DFT results

SnSc6Te10 in R-3m was studied in r2SCAN, where its calculated smallest direct gap equals 0.868 eV. Within HSE06, Pb2Hf2ZrO8 in C2/m (at 20 GPa) is found to have a calculated smallest direct gap of 4.216 eV and a median energy of the optical transitions of 8.862 eV. ZnGaAlS4 in I-4 (+2.4% isotropic strain within the (001) plane) was studied in HSE06@PBE, where its calculated smallest direct gap equals 3.838 eV. Experiment gives Ca3SiO (Imma) a band gap of 0.87 eV (powder, diffuse reflectance). Within r2SCAN, Ca3SiO in Imma is found to have a calculated smallest direct gap of 0.321 eV. PtIn2GeO6 in R3 (+3.6% uniaxial strain along [0001]) was studied in HISS+SOC, where its calculated smallest direct gap equals 1.160 eV and its uniaxial stress, positive in tension equals 11.00 GPa. KIrSe2 in R-3m (same cell size and shape as KIrS2) was studied in GW (G0W0@HSE06), where its calculated smallest direct gap equals 2.313 eV. GeFBr in P2_1/m was studied in rVV10, where its calculated smallest direct gap equals 2.521 eV. Within r2SCAN, Zr4Au4AlGa3 in P-43m (+3% uniaxial strain along [001]) is found to have a calculated smallest direct gap of 0.675 eV. Within HSE06, ZrPd2O6 in P-31m is found to have a calculated smallest direct gap of 2.899 eV, a shear modulus (Hill average) of 101.1 GPa, a Young's modulus (Hill average) of 264.2 GPa, an elastic constant C11 of 377.8 GPa, an elastic constant C12 of 177.1 GPa and an elastic constant C13 of 180.2 GPa. Within TASK, CF5NS2 in P-1 (+2% isotropic strain within the (100) plane) is found to have a calculated smallest direct gap of 4.434 eV. SiSb4Te7 in P-3m1 (+1.2% isotropic strain within the (0001) plane) was studied in HSE12s, where its calculated smallest direct gap equals 0.440 eV. Ge2N2O in Cmc21 was studied in r2SCAN, where its calculated smallest direct gap equals 3.465 eV. C10H7F2N3O in P-1 (at 2 GPa) was studied in HSE06+D3, where its calculated smallest direct gap equals 4.144 eV. Within HSE06+D3, selenium trioxide (SeO3) in Cmcm (at 4 GPa) is found to have a calculated smallest direct gap of 3.889 eV. Within r2SCANh, Ga2Se2Te in I4_1md (-0.75% isotropic strain within the (001) plane) is found to have a calculated smallest direct gap of 2.694 eV. Within evGW@r2SCAN, Ba4BiTe2I in I4/mmm is found to have a calculated smallest direct gap of 1.636 eV.